compound	space group	case	functional	remark	result	lab value
bixbyite In2O3	-	diffusion of indium-site zinc via indium vacancies, path: the lowest for long-range travel, charge -4	HSE06 hybrid DFT	the pair may not be bound; a rival form or path lies close; not checked against measurements	lowest eigenvalue of the saddle-point elastic dipole tensor relative to the orientation-averaged ground state (positive for lattice expansion) -2.7 eV; intermediate principal value of the saddle-point elastic dipole tensor relative to the orientation-averaged ground state (positive = expansive) 3.3 eV; largest principal value of the saddle-point elastic dipole tensor relative to the orientationally averaged ground-state dipole tensor (positive for lattice expansion) 12.4 eV	-
monoclinic HfO2	-	In_Hf–V_O, charge 0, spin 1/2, on the O site with 3 Hf at a mean 2.08 Å, about C1 symmetry, nucleus: O with 4 Hf at 2.13 to 2.32 Å, 4.11 Å from the atom with the most spin	HSE06 hybrid DFT	this charge is never the stable one	¹⁷O A-tensor eigenvalue of smallest magnitude -10.5 MHz; ¹⁷O HFC principal value A_ii (second largest in magnitude) -10.7 MHz; largest-magnitude principal value of the ¹⁷O hyperfine tensor -22.5 MHz; core-polarisation term of the isotropic ¹⁷O HFCC 2.72 MHz	-
encounter complex of MoO2Br2 and SiF2 preceding the gas-phase insertion that yields MoO2(SiBrF2)Br	-	singlet	ωB97X-D3(BJ)	-	S − ΣS(free reactants) at 298 K, 1 bar -162.3 J/(mol K); bond length d_Mo–F of the additional bond between the two reacting species 2.50 angstrom; MBO(Mo–F) for the additional bond between reactants 1 and 2 0.18; bond length d_O–Si of the additional bond between the two reacting species 2.08 angstrom; MBO(O–Si) for the additional bond between reactants 1 and 2 0.41; net charge of the first reactant fragment from Hirshfeld population analysis 0.14 e	-
two-atom system of uncharged Zn and Ga in free space	-	lowest electronic state found, head-on collision, by centre-of-mass energy	scalar-relativistic ωB97M-V	not checked against measurements	apsis of the collision at 1 eV 2.028 angstrom; apsis of the collision at 3 eV 1.809 angstrom; apsis of the collision at 10 eV 1.529 angstrom; apsis of the collision at 30 eV 1.265 angstrom; apsis of the collision at 100 eV 1.005 angstrom; apsis of the collision at 300 eV 0.788 angstrom	-
nickel at the Σ7 (21-30)[0001] symmetric tilt grain boundary in hcp ruthenium	-	one solute atom per 0.61 nm²	r2SCAN meta-GGA	this method missed its lab check	energy change on moving the solute from a substitutional site in bulk Ru to the most stable segregation site -0.55 eV	-
beta-Ta2N	-	-	r2SCAN meta-GGA	-	a-axis lattice constant 5.290 angstrom; lattice constant c 4.931 angstrom	a = 5.285, c = 4.919 Å
H interstitial defect in amorphous Ga2O3	-	mean over sites	HSE06 (relaxed in HSE06)	a learned potential made the glass; not checked against measurements; the RPA puts such levels lower in energy	(+1/-1) level's depth below the conduction band minimum -0.01 eV; trap depth below E_C of the (+1/-1) level, after any downhill migration hop in each charge state -0.01 eV; position of the (+1/-1) defect level below the bottom of the conduction band (hydride centres only in the -1 state) -0.14 eV	-
polar Pca2₁ phase of Hf0.5Zr0.5O2 with 6.25 cat.% Al and 6.25 cat.% Ta	-	(001) film at -2% biaxial strain, one quasi-random Hf14Zr14Al2Ta2O64 cell, single domain, axis 1 the long one and 3 along the polarization as counted from fluorite	DFT-LDA	not checked against measurements	elastic stiffness coefficient c11 (Voigt notation) 457 GPa; elastic stiffness coefficient c22 (Voigt notation) 404 GPa; elastic stiffness coefficient c33 (Voigt notation) 412 GPa; elastic stiffness coefficient c23 (Voigt notation) 157 GPa; elastic stiffness coefficient c13 (Voigt notation) 144 GPa; elastic stiffness coefficient c12 (Voigt notation) 204 GPa	-
bare tungsten(110)	-	reaction Mo(CO)6 → Mo(CO)5* + CO* at a full inhibitor layer of butyl(dimethylamino)dimethylsilane (bound by SiMe2(nBu)(NMe2) → SiC8H20N* + ½ H2; 2.0 per nm²), less one molecule per cell,, 1.48 nm² cell, gas at 10 Pa	transition-state theory on r2SCAN+rVV10	not checked against measurements; from a constrained structure, not a true saddle; with estimated vibrations	log10 of the reverse rate constant in s⁻¹ at 250 °C 11.9; log10 of the reactive sticking probability at 250 °C 0.0	-
electron-impact cracking of Pt(CO)3(PH3) gas to Pt(CO)3⁺ + PH3 + 2e⁻	-	-	ωB97M-V//ωB97X-D3(BJ)	not checked against measurements	minimum energy thermochemically required for the reaction at 0 K 9.04 eV	-
[Ru(NO3)(H2O)5]⁺(aq)	-	octahedral, singlet, ligand bound by 1 O; ligand, in any protonation state: nitrate	B3LYP-D4/C-PCM with no outer waters	-	bond length between Ru and the ligand O atom 2.075 angstrom; d_min(Ru–OH2) 2.134 angstrom; d_max(Ru–OH2) 2.139 angstrom	-
CH3CH2CH2* ⟶ CH3CH2CH* + H* at the Al-terminated (110) facet of γ-phase TiAl	-	-	rev-vdW-DF2	-	C-H separation at the saddle point for the dissociating bond 1.50 angstrom; magnitude of the TS imaginary frequency with the slab atoms held fixed 994 cm⁻¹; net charge on the adsorbate at the saddle point (Bader partitioning) -1.50 e; change in forward activation energy on including zero-point energy -0.20 eV	-
bare C54 TiSi2(001) surface	-	MoCl5 adsorbed on a full inhibitor layer of acetylacetone (enol) (bound by Hacac → C5H7O2* + H*; 2.6 per nm²), less one molecule per cell,, 1.57 nm² cell	transition-state theory on rev-vdW-DF2//r2SCAN+rVV10	not checked against measurements; the slab has a lower form; with estimated vibrations	Arrhenius desorption activation energy of the intact molecule at 400 °C 5.27 eV; log10 of the molecular desorption rate constant in s⁻¹ at 250 °C -31.4; log10 of the molecular desorption rate constant in s⁻¹ at 400 °C -20.1; log10 of the molecular desorption rate constant in s⁻¹ at 550 °C -12.9	-
bare RuAl(110) surface	-	surface Ru atom (bonded to 6 Al and 4 Ru, and to C and O of the adsorbate; 0.1 Å above the adsorbate-free surface's top heavy atom; one of 3 alike) beside intact adsorbed tricarbonyl(2,3-dimethylbutadiene)ruthenium, coverage 1.00 per nm²	PBEsol ΔSCF on r2SCAN+rVV10 geometries	its lab check passed, but had no case like this; its calibration, in a metal, may not carry over; at best metastable, as a reacted form is lower	Ru 3d5/2 BE (vs. E_F, one-point calibration to experiment) 278.94 eV	-
Ru(0001) (bare) vs. AlN(0001) (top Al sites: 3/4 NH2, 1/4 NH3)	-	initial uptake of bis(ethylcyclopentadienyl)ruthenium with no inhibitor, precursor at 10 Pa	transition-state theory on optB88-vdW//r2SCAN+rVV10 (no better than guessing on published processes)	r2SCAN+rVV10 missed its lab check on sticking probabilities; first steps on ideal surfaces, not a film's selectivity; this approach missed its lab check on selectivity; uptake on AlN may be too low; uptake on Ru(0001) may be too high	lg of the substrate-to-substrate uptake rate ratio, Ru(0001) divided by AlN, T = 150 °C 32.4; lg of the substrate-to-substrate uptake rate ratio, Ru(0001) divided by AlN, T = 250 °C 27.1; lg of the substrate-to-substrate uptake rate ratio, Ru(0001) divided by AlN, T = 350 °C 23.4	-
dmap adsorbed on Ni(111)	-	dmap: 1-dimethylamino-2-propoxide	r2SCAN+rVV10//rev-vdW-DF2	the same calculation in rev-vdW-DF2 missed its lab check	formation energy relative to CH4(g), H2O(g), NH3(g) and H2(g) 3.11 eV	-
Sn_Mo in free-standing monolayer 2H-MoS2	-	-	HSE06 hybrid DFT	such sites, shapes and spins missed their lab check	Sn Bader charge, charge state -1 1.68 e; total magnetic moment (spin only) in charge state -2 0.0 μB; shortest Sn–S bond length, charge state -2 2.51 angstrom; Sn Bader charge, charge state -2 1.70 e	-
non-crystalline In–Ga–Zn oxide with [In]:[Ga]:[Zn] = 2:1:1	-	Zn atom (bonded to 4 O; 2.71 Å from the defect) at interstitial H (charge -1; as a hydroxyl; nearest metals In at 2.6 Å, Zn at 2.6 Å, In at 2.6 Å, In at 2.6 Å and Zn at 2.7 Å)	r2SCAN meta-GGA	not checked against measurements; a learned potential made the glass; it may ionize in a larger cell; metals trap two of the electrons, and in HSE06 such forms are almost never as stable as charge +1; without the cell's charged background, about 0.2 eV higher per unit of positive charge; with the core hole its sign may differ	initial-state Zn 1s binding energy relative to the average for zinc in the defect-free film 0.05 eV; initial-state chemical shift of the Zn 1s XPS binding energy from the same atom's defect-free value -0.12 eV	-
gas-phase release of a singly charged chlorine cation from TeOCl⁺ to form TeO	-	-	ωB97M-V//ωB97X-D3(BJ)	not checked against measurements	0 K dissociation energy 6.33 eV	-
CO adsorbed on AlN(0001), with NH2 on three in four of the top Al atoms and NH3 on the rest	-	coverage 1.00 per nm², intact	ωB97M-V//r2SCAN+rVV10	not checked against measurements; the slab has an unscreened polarization field	E_ad (negative values indicate attraction to the surface) -0.14 eV	-
wurtzite AlN co-doped with Zn (8.33% of cation sites) and Si (8.33% of cation sites)	-	(0001) film at +1% biaxial strain, one quasi-random Al40Zn4Si4N48 cell	DFT-LDA	the same calculation in r2SCAN+rVV10 missed its lab check	electromechanical coupling factor kt² 9.1 %	-
(110) face of bare molybdenum	-	ordered monolayer of the thiol C6H6S (R-SH → RS* + ½ H2, R = phenyl), 4.09 molecules per nm², 2 per cell	optB88-vdW on rev-vdW-DF2 geometries	not checked against measurements; noisy by about 0.05 eV	substrate workfunction (WF) before SAM deposition 4.85 eV	-
O_i near the a-SiO2/a-InGaZnO4 interface	-	6.2 Å into the amorphous InGaZnO4 from interface 2, bonded to 1 In + 1 O + 1 Zn at charge +2, bonded to 2 Ga + 1 In + 1 Zn at charge -2	r2SCAN meta-GGA	one site in one model; the glass itself may hold the carrier; the defect moves or rebonds away from this site; not converged with the cell's size; an unsure charge correction; the same calculation in HSE06 missed its lab check	thermodynamic charge-state transition energy (+2/0) measured from the valence band top of amorphous InGaZnO4 0.35 eV	-
CaF2	Fm-3m	interstitial F next to interstitial H, charge 0	r2SCAN meta-GGA	-	net Bader charge of one fluorine atom located 0.5 Å from the centre of the defect -0.82 e; net Bader charge of one fluorine atom located 1.8 Å from the centre of the defect -0.82 e; average net Bader charge of 3 fluorine atoms at a distance of 2.3 Å from the defect centre -0.84 e; average net Bader charge of 3 calcium atoms at a distance of 2.6 Å from the defect centre 1.69 e; average net Bader charge of 3 fluorine atoms at a distance of 2.7 Å from the defect centre -0.84 e; net Bader charge of one fluorine atom located 2.9 Å from the centre of the defect -0.84 e	-